At the HISS level, C6H4N2O4 (space group #14) (under 4.5 GPa pressure) shows a calculated lowest direct bandgap of 3.413 eV.
According to DFT-HSE06, ordered Ga0.4In0.6N (space group #139) has a calculated lowest direct bandgap of 1.866 eV.
At the DFT-HSE06 level, Ga4BPAs4 (space group Imm2) (+2% biaxial strain in the (100) plane, other dimensions held) shows a calculated lowest direct bandgap of 1.031 eV, an E_strained − E_unstrained of 10.45 meV/atom and a mean in-plane normal stress in the tension-positive convention of 3.994 GPa.
According to AM05, HfGeO4 (space group #119) has a calculated lowest direct bandgap of 3.329 eV.
According to RS-DDH, NiMg2O4 (space group #65) (lattice fixed to that of Mg2PdO4) has a calculated lowest direct bandgap of 2.960 eV.
At the DFT-HSE06 level, Nb2BaO6 (space group #51) (ε_biax = -0.8% in the (010) plane) shows a calculated lowest direct bandgap of 3.865 eV. Measurements on unstrained Nb2BaO6 (C2221) find a band gap of 3.77 eV (powder, diffuse reflectance).
At the SCAN0 level, AgScBaSe3 (space group #11) (ε_biax = +1.6% in the (001) plane) shows a calculated lowest direct bandgap of 2.586 eV.
At the PBEsol0 level, Rb2SBr4 (space group #139) shows a calculated lowest direct bandgap of 3.885 eV.